| formula | symmetry | case | method | remark | result | observed |
|---|---|---|---|---|---|---|
| Ga₃PO₇ | R3m | - | SCAN | - | theoretical maximum bandgap in the neighbourhood of the Fermi energy 4.314 eV; theoretical E_LUMO − E_HOMO 4.314 eV | - |
| double perovskite Ba₂NiMoO₆ | Fm-3m | - | GGA-PBE | - | maximum site-projected spin moment 1.584 Bohr magnetons | ordered moment = 2.04 μB (for Ni, by neutron diffraction, on a powder) |
| alpha-cristobalite SiO2 | P41212 | (100) surface, 7.5 Å film | PET-MAD-S 1.6 (machine-learned potential) | - | surface formation energy 0.62 J/m2 | SiO2 (phase not stated): mean surface energy = 0.287 J/m² (surface free energy in vacuo) |
| bismuth oxyselenide (Bi₂O₂Se) | I4/mmm | - | GGA-PBE | - | theoretical min. direct gap 1.493 eV | - |
| zinc metasilicate (ZnSiO₃) | R32 | iron substitutional on silicon, 1 in 8 | DFT-LDA | - | M_tot per cell 3.997 Bohr magnetons; maximum site-projected spin moment 3.226 Bohr magnetons | - |
| MgZn₄S₅ | Imm2 | (100)-oriented surface, 7.6 Å film | HSE06@PBE | - | theoretical min. direct gap 3.781 eV | - |
| Hg₂ZnTeS₂ | Cm | neutral tellurium antisite on the zinc site, 30-atom cell, from the pure elements | DFT-LDA | doubtful: it includes the strain energy of another functional's geometry | ΔE_f 2.75 eV | - |
| Hf₃S₅Te | - | neutral hafnium monovacancy (6-fold site) in a sheet, 27-atom cell, from the pure elements | RPBE | doubtful: it includes the strain energy of another functional's geometry | ΔE_f 5.85 eV | - |
| KRb₃SeS₄ | R3m | - | MACE-MPA-0 (machine-learned potential) | - | bulk modulus 13 GPa | - |
| Ta₃Mo₂C₅ | C2/m | niobium substitutional on tantalum (site 1 of 2), 1 in 9 | DFT-LDA | doubtful: the cells may differ in a second way, such as a distortion that only some of them made, so their differences needn't come from the stated change | electronic DOS in a window of about ±0.4 eV centered on the Fermi energy 0.376 states/eV per atom | - |
| Ge₂BiSb₃Te₈ | Pm | - | rev-vdW-DF2 | - | mean atomic volume 31.6 Å^3/atom | - |
| RuPd₂NiSi₈ | Cm | - | GGA-PBE | - | mean atomic volume 15.4 Å^3/atom | - |
| Mo₄S₅Se₃ | P3m1 | neutral selenium antisite on the molybdenum site (site 4 of 4), 36-atom cell, from the pure elements | GGA-PBEsol | doubtful: it includes the strain energy of another functional's geometry | ΔE_f 5.53 eV | - |
| BeSnP2 | - | (110) film, about 10 Å thick (on the ordered crystal's own axes), with As for the outermost P | HSE06@PBE | - | theoretical min. direct gap 1.038 eV | - |
| K2NaCl3 | P-3m1 | O substituting for Cl (next to 6 K), 1 in 12 | GGA-PBEsol | doubtful | maximum site-projected spin moment 0.734 Bohr magnetons | - |
| Fe₂PtPd | Pmmm | (110)-oriented surface, 8.7 Å film | PW91 | - | magnetic moment 1.67 Bohr magnetons per atom | - |
| Ge3SnSi2N8 | Pm | - | GGA-PBEsol | - | enthalpy of mixing ΔH_mix from the P-6 end members Ge₃Si₃N₈ and Ge₃Sn₃N₈ 53.42 meV atom⁻¹ | - |
| Th₂SiGe | Pmc2₁ | (010)-oriented surface, 11.7 Å film | GGA-PBEsol | - | surface formation energy 1.57 J/m2 | - |
| SrHfZnCd₃Sb₄ | Pm | - | MACE-MPA-0 (machine-learned potential) | - | Hill shear modulus 14.04 GPa; E_VRH 38.21 GPa; highest zone-center phonon frequency of the computed cell 147.7 cm^-1; enthalpy of mixing ΔH_mix from the P2/m end members SrHfZn₄Sb₄ and SrHfCd₄Sb₄ 0.392 meV atom⁻¹; Poisson's ratio (Voigt–Reuss–Hill average) 0.360; longitudinal acoustic velocity (polycrystalline average) 3.000 km s⁻¹ | - |
| ZrPtSi₂ | Pmn2₁ | (100)-oriented surface, 8.1 Å film | DFT-LDA | - | electronic DOS in a window of about ±0.2 eV centered on the Fermi energy 0.386 states/eV per atom | - |
| InVC2 | P63mc | (10-10) surface, 8.9 Å film | GGA-PBEsol | - | surface formation energy 1.66 J/m2 | - |
| ZrSi2 | - | (001) film, about 9 Å thick, with Ti for the outermost Zr | GGA-PBE | - | electronic DOS in a window of about ±0.2 eV centered on the Fermi energy 0.424 states/eV per atom | - |
| alpha-TiNBr | Pmmn | sheet, 2 layers | DFT-LDA | - | CBM depth below vacuum 5.90 eV | - |
| AuCu3-type ScIn3 | Pm-3m | (111) surface, 10.3 Å film | GGA-PBE | doubtful | electronic DOS in a window of about ±0.2 eV centered on the Fermi energy 0.548 states/eV per atom | - |
| Hf₃TiN₄ | Pmm2 | neutral nitrogen monovacancy (next to 5 Hf and 1 Ti), 32-atom cell | DFT-LDA | - | electronic DOS in a window of about ±0.4 eV centered on the Fermi energy 0.335 states/eV per atom | - |
| Y₂ScAlN₄ | R-3m | - | GGA-PBE | - | lowest Γ-point phonon frequency excluding acoustic modes (imaginary reported as negative) 99.18 cm^-1 | - |
| ScAl₃N₄ | Pm-3m | neutral aluminum antisite on the scandium site, 32-atom cell, from the pure elements | DFT-LDA | doubtful: it includes the strain energy of another functional's geometry | ΔE_f 0.19 eV | - |
| TiSi3C4 | P-4m2 | - | GFN1-xTB (tight binding) | - | theoretical maximum bandgap in the neighbourhood of the Fermi energy 0.766 eV; theoretical E_LUMO − E_HOMO 0.766 eV | - |
| aluminum niobate (AlNbO₄) | Cmc2₁ | - | r2SCAN meta-GGA | - | electron effective mass 2.40 m_e | - |
| niobium pentoxide (Nb₂O₅) | Cm | - | r2SCAN meta-GGA | - | average distance from Nb to its 5 nearest neighbors 1.976 Å | - |
| zinc silicon nitride (ZnSiN₂) | R3m | (11-20)-oriented surface, 9.2 Å film | optB88-vdW | - | CBM depth below vacuum 4.37 eV | - |
| Ba₃SrTa₂O₉ | P-3m1 | - | HSE06@PBE | - | theoretical E_gap 5.21 eV | - |